Computed values

Formula, Symmetry, System, Theory, Remark, Result, lab value
CH2N4, P1, -, HSE12s, -, computed band gap 6.58 eV, -
C4HN5, P2_1/c, +0.8% equibiaxial strain in (010), vdW-DF-cx, -, computed smallest direct gap 4.031 eV, -
C40H60N2O6, P-1, 2 GPa, HSE06+D3(BJ), -, computed band gap 1.67 eV, "C40H60N2O6 (P-1): optical gap 1.91 eV (film, optical absorption)"
CdZn3O4, R-3m, +1% equibiaxial strain in (0001), SevenNet-0+D3(BJ) (machine-learned potential), -, "energy relative to the unstrained cell 1.709 meV/atom; mean in-plane stress, positive in tension 2.519 GPa", -
Ca2Sb2O7 (calcium pyroantimonate), P2_1, -, MACE-MPA-0 (machine-learned potential), -, formation energy -2.22 eV/atom, -
Tl2AgSb, Amm2, 1 GPa, mBEEF, -, computed band gap 0.00 eV, -
HfMnC, P-62m, -, PET-OMat-S (machine-learned potential), -, elastic constant C44 178.4 GPa; Poisson's ratio (Hill average) 0.235; longitudinal speed of sound in a polycrystal 6.221 km/s; transverse speed of sound in a polycrystal 3.662 km/s; elastic Debye temperature 539.3 K, -
C6H8In2O4, P-1, -, rVV10, -, volume 10.8 Å³/atom, -
Ni2CoPb, F-43m, at the lattice parameters of Ni2CoSn, DFT-PBEsol, doubtful, magnetic moment 0.00 μB/atom, -
Pb2CaB6O12, R-3, -1.5% equibiaxial strain in (0001), revM11, -, computed band gap 10.61 eV, -
CaLaIrNi, Amm2, -, PET-OMat-S (machine-learned potential), -, shear modulus (Hill average) 25.96 GPa; Young's modulus (Hill average) 66.90 GPa; Poisson's ratio (Hill average) 0.289; longitudinal speed of sound in a polycrystal 3.373 km/s; transverse speed of sound in a polycrystal 1.838 km/s; elastic Debye temperature 213.9 K, -
Ba2Ca2LiZn, Amm2, -, PET-OMat-S (machine-learned potential), -, formation energy -0.07 eV/atom, -
CoAsO4, P2/m, -, r2SCAN+rVV10, -, lattice constant a 4.480 Å; lattice constant b 2.828 Å; lattice constant c 4.850 Å; density 5.346 g/cm³; mean distance to the nearest neighbour 1.855 Å; β of the conventional cell 90.21 °, -
YPt2Ge2, I4/mmm, -, hybrid DFT (HSE06), -, volume 18.4 Å³/atom, -
Mg4HgPbSe4Te2, Cm, -, DD-RSH-CAM, -, computed smallest direct gap 2.339 eV, -
Sr2Ni6Sn, C2/m, -0.5% uniaxial strain along [100], DFT-PBEsol, -, "density of states within about 0.2 eV of the Fermi level 0.864 states/eV per atom; energy relative to the unstrained cell 0.069 meV/atom; uniaxial stress, positive in tension -0.366 GPa", -